Calculated properties

Stillinger-Weber (force field) predicts that Hg₆SSe₅ in P3m1 has a bulk modulus of 54 GPa.
r²SCAN gives W₂PdNi in Pmmm an energy of formation of 0.16 eV/atom.
r²SCAN predicts that a 2D form of GeSe has an ionization energy of 4.32 eV.
GFN1-xTB (tight binding) gives Sn5Si3 in P3m1 (+1.5% biaxial strain in the (0001) plane) an energy relative to the unstrained cell of 3.571 meV/atom and a mean in-plane stress, positive in tension of 1.309 GPa.
GLLB-SC gives TeF4 in P212121 (+4.5% shear strain between [001] and [010]) a calculated smallest direct gap of 6.092 eV.
PET-OMat-S (machine-learned potential) predicts that Fe₃Co₃Ga₂C in P4mm has a lowest optical phonon at the zone centre (negative if imaginary) of 131.3 cm⁻¹.
PET-OMat-S (machine-learned potential) gives Au₃PS₃ in R3c a lowest optical phonon at the zone centre (negative if imaginary) of 25.72 cm⁻¹.
MACE-MPA-0 (machine-learned potential) predicts that Ta₃Nb₂VN₆ in P3 (biaxial ε∥ = +1.2%, (0001) plane) has an energy relative to the unstrained cell of 4.472 meV/atom and a mean in-plane stress, positive in tension of 5.316 GPa.
WC gives PbTa₂O₆ in R3 (remark: doubtful: it includes the strain energy of another functional's geometry) an energy of formation of -2.55 eV/atom.
PET-OMat-S (machine-learned potential) gives tetrataenite (FeNi) a lowest optical phonon at the zone centre (negative if imaginary) of 203.3 cm⁻¹.
GFN1-xTB (tight binding) predicts that wurtzite BP (biaxial ε∥ = +0.5%, (0001) plane) (remark: without LO-TO splitting) has a top optical phonon of 780 cm-1. As measured, unstrained BP (zinc blende, F-43m) has a highest zone-centre phonon of 794 cm⁻¹ (300 K, Raman scattering).
GGA-PBE predicts that Ge4SSe3 in Pm (+1% uniaxial strain along [010], other dimensions held) has a mean electron mass of 0.25 m_e.
SevenNet-l3i5 (machine-learned potential) gives NaAu7O4 in C2/m a lowest optical phonon at the zone centre (negative if imaginary) of 20.55 cm⁻¹.
DFT-LDA gives LuBa₂Cu₃O₆ in P4/mmm (ε_[001] = +2.4%, uniaxial) (remark: doubtful) a density of states within about 0.4 eV of the Fermi level of 0.227 states/eV per atom.
PET-MAD-S 1.6+D3(BJ) (machine-learned potential) gives ordered Mg₀.₅Zn₀.₅Te in P4̄m2 a volume of 30.4 Å³/atom.
DFT-LDA gives Ge2TeSe in Pmc21 a mean electron mass of 0.23 m_e.